DFT results

At the PET-OMat-S (machine-learned potential) level, W6Ir5Pt [No. 25] (pressurized to 2.5 GPa) shows a volume of 15.1 Å³ per atom.

At the PET-OMat-S (machine-learned potential) level, α-Si3N4 ((0001) biaxial strain, ε = +1%) shows a volume of 10.8 Å³ per atom. Measurements on unstrained Si3N4 (P31c) find a volume of 10.49 Å³/atom (diffraction).

At the MACE-MPA-0 (machine-learned potential) level, SrLiSn [P63/mmc] (+0.5% biaxial strain in the (0001) plane) shows a volume of 29.2 Å³ per atom.

According to PBE, rutile HfO2 has a volume of 12.8 Å³ per atom. Experimentally, HfO2 (P21/c) has a volume of 11.53 Å³/atom (diffraction).

According to SevenNet-l3i5 (machine-learned potential), CaSrCuO3 [Imm2] has a volume of 13.9 Å³ per atom.

According to PET-OMat-S+D3(BJ) (machine-learned potential), ordered W0.25Mo0.75S1.5Se0.5 [No. 8] (pressurized to 6 GPa) has a volume of 16.6 Å³ per atom.

According to rSCAN, fluorite-type CoSi2 [No. 225] (pressurized to 2 GPa) has a volume of 12.5 Å³ per atom. As measured, CoSi2 (Fm-3m) at ambient pressure has a volume of 12.87 Å³/atom (diffraction).

At the PET-OMat-S (machine-learned potential) level, CuGaAsCl [I212121] (-2.4% biaxial strain in the (100) plane) shows a volume of 22.5 Å³ per atom.